Calculated properties

## cubic SrTiO3 in Pm-3m, -1% uniaxial strain along [001]
PBEsol results
mean atomic volume: 11.8 A^3/atom
measured: unstrained SrTiO3 (Pm-3m): volume 11.91 Å³/atom (diffraction)

## rhombohedral GaScO3 in R-3, #148
LDA results
elastic tensor component C33: 308.1 GPa
elastic tensor component C44: 90.97 GPa
Poisson's ratio (Voigt–Reuss–Hill average): 0.323
isotropic aggregate V_P: 7.970 km/s
transverse sound velocity v_t of the polycrystalline aggregate: 4.074 km/s
θ_D from elastic constants: 624.8 K

## 24R-SiC in R3m, at 8 GPa
PBE results
average electron effective mass: 0.46 mₑ
measured: SiC (phase not stated) at ambient pressure: electron mass 0.6 m_e

## h-boron nitride in P6_3/mmc, #194, +1.6% strain along [1-100], no Poisson relaxation
rev-vdW-DF2 results
lowest optical phonon frequency at Γ (imaginary shown as negative): 35.74 cm^-1

## orthorhombic AlGa3N2As2 in Cmm2, #35, (001) in-plane biaxial strain of +1%
PBE+D3 results
mean atomic volume: 16.8 A^3/atom

## cubic HfGeSi4N8 in F-43m, #216
PET-MAD-S 1.6+D3(BJ) (machine-learned potential) results
B_0: 260 GPa

## cubic WO3 (tungsten trioxide) in Pm-3m, #221
r2SCAN results
mean atomic volume: 13.7 A^3/atom
measured: WO3 (P21/c): volume 13.22 Å³/atom (diffraction)

## La2I3Br3 in P-6, -3% biaxial strain in the (11-20) plane, other dimensions held
PBEsol results
harmonic mean of the directional hole effective masses: 0.599 mₑ
energy difference ΔE with respect to the unstrained lattice: 15.51 meV atom⁻¹
mean biaxial stress (tension positive): -2.592 GPa